First-principles data

Task: estimate the r2SCAN result for EuHfP₂ [R3̄m].
Answer: magnetic moment 0.0 μB/atom

Task: estimate the r2SCAN result for vanadium diarsenide (VAs₂) [C2/m].
Answer: calculated band-gap energy 0.0 eV

Q: What does r2SCAN give for PbPtS3 [Pnma]?
A: The magnetic moment is 0.0 μB/atom.

Q: What does r2SCAN give for the (110) surface of RuB₄S₄ [P1] (remark: may be polar)?
A: The surface energy γ is 0.7 J/m2.

Q: What does VASP (PBEsol) give for BAs (Be doping 10^18/cm³, O doping 10^16/cm³, growth temp. 900°C, anion share 1) (remark: in holes, at the solubility limit)?
A: The base-10 logarithm of the doping limit per cm³ is 14.44.

Q: What does r2SCAN give for CsPb₄LaF₁₂ [C2]?
A: The density ρ is 6.74 g/cm³, the energy relative to the most stable decomposition products is 20 meV/atom and the cohesive energy is 4.48 eV per atom.

Q: What does r2SCAN+rVV10 give for LiAs₄O₆I [P6/mmm]?
A: The magnetic moment is 0.0 μB/atom.

Task: estimate the VASP (PBEsol) result for WS₂ doped to 10^20.6 cm⁻³ with tantalum and grown at 600 °C with the anion chemical potential a fraction 0.3 of the way from the anion-poor to the anion-rich limit.
Answer: log10 of the free hole concentration p in cm⁻³ 20.60, log₁₀(solubility/cm⁻³) 20.67 and dopant supersaturation -0.0446 eV

Task: estimate the r2SCAN+rVV10 result for the (100) surface of magnesium chloride (MgCl₂) [P4₂/nmc].
Answer: surface energy γ 0.2 J/m2

Task: estimate the DFT code (r2SCAN) result for GaSb doped to 10^18.1 cm⁻³ with beryllium and grown at 520 °C with the anion chemical potential a fraction 0.5 of the way from the anion-poor to the anion-rich limit (remark: in holes, at the solubility limit).
Answer: base-10 logarithm of the doping limit per cm³ 20.21

Task: estimate the r2SCAN+rVV10 result for the (011) surface of Li2TlCl3 [Immm].
Answer: surface energy γ 0.3 J/m2

Task: estimate the PBEsol energies in the five-frequency model result for a dilute solid solution of zirconium in aluminum at 550 °C.
Answer: impurity diffusion activation energy 1.91 eV

Task: estimate the HSE (33% exact exchange) defect energies in mass action result for ZnTe doped to 10^17.5 cm⁻³ with arsenic and grown at 920 °C with the anion chemical potential a fraction 0.38 of the way from the anion-poor to the anion-rich limit.
Answer: log10 of the free hole concentration p in cm⁻³ 17.42, log₁₀ of the charge carried by compensating defects in e per cm³ 12.78 and dopant supersaturation -0.914 eV

Measurements on Cd2GeO4 (Pnma) find a volume of 13.54 Å³/atom (diffraction).
Task: estimate the r2SCAN result for cadmium orthogermanate (Cd₂GeO₄) [Pna2₁].
Answer: cell volume per atom 13 Å^3/atom

Q: What does PBE give for BaRh [Pm3̄m]?
A: The density ρ is 7.52 g/cm³, the energy relative to the most stable decomposition products is 242 meV/atom, the cohesive energy is 3.69 eV per atom and the total density of states (TDOS) at E_F is 0.57 per eV per atom.

Task: estimate the r2SCAN result for WFeP₂ [P6₃/mmc].
Answer: enthalpy of formation -0.4 eV per atom